Calculations on the (221) surface of CrIr3 [Pm-3m] with DFT-r2SCAN yield a WF of 4.81 eV.

With r2SCAN+rVV10, we obtain for Mn2O7Y2 [Fd-3m, no. 227] an energy gain of noncollinear order over the lowest collinear state of 0.0 meV per magnetic atom, a frozen-geometry noncollinear (NCL) energy gain of 0.0 meV per magnetic atom, an energy lowering from the most stable planar or collinear to a non-coplanar spin structure of 0.0 meV per magnetic atom, an energy gain ΔE of the lowest spin order identified, collinear or noncollinear, vs. the candidate's own order of 0.0 meV per magnetic atom, a m_net per magnetic atom (spins free to rotate) of 3.00 μ_B and a magnetisation with non-collinear order allowed of 0.58 T.

With DFT-r2SCAN, we obtain for Ca2Pt2Si [C2/c] a bulk modulus K of 89 GPa.

Calculations on interstitial Ag in Zn2GaO2N [Cmc21] with a hydrogen-like model (on r2SCAN's band mass) (remark: a hydrogen-like estimate) yield a position of the defect's donor level below E_CBM of 0.03 eV and a min(ET − EV, EC − ET) for the deepest defect level of 0.03 eV.

With G0W0 with spin-orbit coupling, we obtain for AgGaMg2S4 [I-42m, no. 121] a calculated band gap of 3.70 eV.

With DFT-r2SCAN, we obtain for a neutral O vacancy in LiScO2 [I41/amd] (O-rich) a formation energy of 7.23 eV.

Calculations on Ca3HfO9Si2 [P2_1/c, no. 14] with an estimate of Ce³⁺'s light (r2SCAN+U ΔSCF and a learned potential's force constants, scaled to measurement) yield an estimated photon energy of 5d → 4f emission from trivalent cerium of 3.10 eV.

With DFT-r2SCAN, we obtain for HfMnPt6 [Fm-3m, no. 225] a maximum local magnetic moment of 4.23 μ_B, a spontaneous magnetization of 0.00 T, a magnitude of the spin polarisation of the Fermi-level density of states of 0.00 % and an energy change from FM to the most stable non-FM ordering of -73 meV per magnetic atom.

With r2SCAN+rVV10, we obtain for Bi2CaSe4 [R-3m, no. 166] an exfoliation energy per unit area of 17.9 meV Å⁻².

Calculations on Ca4O5Zn(10-110) [R-3m, no. 166] with r2SCAN+rVV10 yield an ionization potential (semilocal DFT) of 4.61 eV and an electron affinity χ from a semilocal functional of 0.67 eV.

Calculations on alpha-zinc diphosphide with r2SCAN+rVV10 yield a V/N of 19.4 A^3/atom. Experimentally, it has a volume of 19.99 Å³/atom (diffraction).

With DFT (LDA), we obtain for Ni2Si [Pnma] a bulk modulus K of 235 GPa. When it is measured, the bulk modulus is 147 GPa (Pbnm, third-order Birch-Murnaghan fit to 75 GPa, X-ray diffraction).